Simulation summary

PET-MAD-S 1.6 (machine-learned potential) predicts that InGaSbBi in #160 (+1.5% biaxial strain in the (10-10) plane) has an energy relative to the unstrained cell of 3.452 meV/atom and a mean in-plane stress, positive in tension of 1.090 GPa. DFT (PBE) gives ZnGeTi2O6 in #146 a bulk modulus of 133 GPa. DFT (PBE) gives BaMgC2O6 in R-3c (at 12 GPa) a mean electron mass of 1.01 m_e. optB86b-vdW predicts that MgCd2SnO4 in Amm2 has a mean electron mass of 0.35 m_e. MACE-MPA-0 (machine-learned potential) predicts that In2Al3P2As3 in #160 has a lowest optical phonon at the zone centre (negative if imaginary) of 37.62 cm⁻¹. rVV10 predicts that β-GeTe has a shear modulus (Hill average) of 37.86 GPa, a Young's modulus (Hill average) of 89.51 GPa, an energy relative to the R3m structure of 25.86 meV/atom, a Poisson's ratio (Hill average) of 0.182 and a longitudinal speed of sound in a polycrystal of 4.071 km/s. Experimentally, GeTe (R3m) has a shear modulus of 20 GPa (resonant ultrasound spectroscopy at room temperature) and a longitudinal speed of sound of 3.3 km/s (polycrystal, resonant ultrasound spectroscopy). Experimentally, GeTe (rhombohedral, R3m) has a Young's modulus of 58.5 GPa (ceramic, 300 K, derived from ultrasonic sound velocities) and a Poisson's ratio of 0.25 (ceramic, 300 K, derived from ultrasonic sound velocities). r2SCAN meta-GGA predicts that CaFeO2 in #123 has a density of states within about 0.2 eV of the Fermi level of 0.312 states/eV per atom, a mean Fermi velocity of 3.537 10⁵ m/s, a spin polarisation near the Fermi level of -67.32 % and a largest spin moment on one atom of 3.354 μB. DFT (PBEsol) gives Mg5Zn3O8 in #160 (-1.5% biaxial strain in the (0001) plane) a volume of 9.3 Å³/atom. DFT (PBEsol) predicts that Ga3AlN4 in #215 (-0.8% biaxial strain in the (001) plane) has a theoretical smallest direct gap of 2.342 eV. In experiments on Ga3AlN4 (alloy, P63mc), the band gap is 3.95 eV (film, 106 nm, 300 K, spectroscopic ellipsometry). SevenNet-l3i5 (machine-learned potential) gives BeCu4O6 in R-3m an energy of formation of -0.75 eV/atom. HSEsol gives Cd2HgSeTe2 in #156 a theoretical band gap of 0.58 eV. DFT (PBEsol) predicts that Pb2HfZrO6 in #225 (on the lattice of Pb2HfTiO6) has a hole mass (harmonic mean over directions) of 0.410 m_e. MACE-MPA-0+D3(BJ) (machine-learned potential) predicts that AlCl3 in #12 (at 2 GPa) has a volume of 21.0 Å³/atom. Measurements on AlCl3 (C2/m) at ambient pressure find a volume of 22.09 Å³/atom (diffraction). DFT (PBE) predicts that SrMgZnN2 in #13 has a volume of 14.2 Å³/atom. Stillinger-Weber (force field) predicts that HgZnS2 in #186 (+2.4% uniaxial strain along [11-20]) (remark: without LO-TO splitting) has a top optical phonon of 448 cm-1. DFT (PBEsol) predicts that BaHg2Si2Se7 in Pc (+2% biaxial strain in the (001) plane) has a mean electron mass of 0.31 m_e.